Computed values

* BiMgCs [Cmcm]: r²SCAN total magnetic moment per atom 0.0 μB per atom
* reidite-type HfSiO4: r2SCAN0 heat of formation -3.5 eV/atom [observed: HfSiO4 (hafnon (zircon structure), I41/amd): formation enthalpy -2050.6 kJ/mol (298 K, drop solution calorimetry)]
* marcasite-type RuSb2: r²SCAN V/N 22 Å³/atom [observed: volume 21.05 Å³/atom (diffraction)]
* (10-10)-oriented CrIn28Mg3N32 surface [P3m1], treated as non-magnetic: r²SCAN specific surface energy 1.3 J/m2
* Nb2KO4 [Pmmn]: r²SCAN (remark: the magnetic order is undecided) total magnetic moment per atom 0.0 μB per atom
* Ga2NiS4 [P-3m1]: r2SCAN+rVV10 sliding energy barrier 1.50 meV Å⁻²
* Zn2BaO3 [Immm]: r²SCAN total magnetic moment per atom 0.0 μB per atom
* VSbO5 [P41212]: r2SCAN+U+rVV10 total magnetic moment per atom 0.0 μB per atom
* Sr2ZnO3 [Immm]: r²SCAN crystal density 5.35 g/cm3, energy above the lowest-energy combination of other phases 90 meV per atom, cohesive energy E_c 4.71 eV/atom
* Pm4O5Se [P-3m1]: HSE (remark: 4f levels left out) computed VBM–CBM gap 3.2 eV
* ZnSiAs2 [P-42c]: r²SCAN computed minimum vertical gap between the valence and conduction bands 0.84 eV [observed: ZnSiAs2 (chalcopyrite, I-42d): smallest direct gap 2.12 eV (300 K, A transition, pseudodirect material)]
* WMnAcNaO6 [Pc], ion: O, by: vacancy, directions: 1: a search for hops corrected in HSE06 (with a learned potential, which alone relaxed some or all structures) (remark: here with no correction for the supercell's size) O vacancy migration barrier along the lowest-energy path (HSE06) 1.18 eV